CsLiSeO₄ [F4̄3m] | HSE06 | V/N: 19.5 Å^3/atom
CdHg2ZnTe2S2 [Amm2] | r2SCAN | maximum phonon frequency at Γ (simulation cell): 258.6 cm^-1 | enthalpy of mixing ΔH_mix from the Amm2 end members CdHg₂ZnTe₄ and CdHg₂ZnS₄: 44.10 meV/atom
Hf₂MnRh [P4/mmm], uniaxially strained by +0.8% along [110] | SevenNet-l3i5 (machine-learned potential) (remark: without LO-TO splitting) | highest optical phonon frequency at Γ: 193 cm^-1
Cs₂HgClBr₃ [Immm], (100) biaxial strain, ε = -1% | LDA | energy relative to the unstrained structure: 1.076 meV/atom | mean in-plane stress σ_∥ (positive = tensile): -0.495 GPa
BeAg2GeTe4 [I-42m] | PBEsol | ΔH_f: -0.06 eV per atom
scheelite-type YVO₄ | r2SCAN | V/N: 11.8 Å^3/atom; vs experimental value: YVO4 (I41/amd): volume 13.28 Å³/atom (diffraction)
Mg₅NbO₆ [C2/m] | PBEsol (remark: doubtful: a missing or small moment may come from starting with too little spin, or none) | bulk modulus: 159 GPa
MgCN2 [R-3m], -1% uniaxial strain along [11-20] | DD-r²SCANH | computed direct gap E_g,dir: 7.288 eV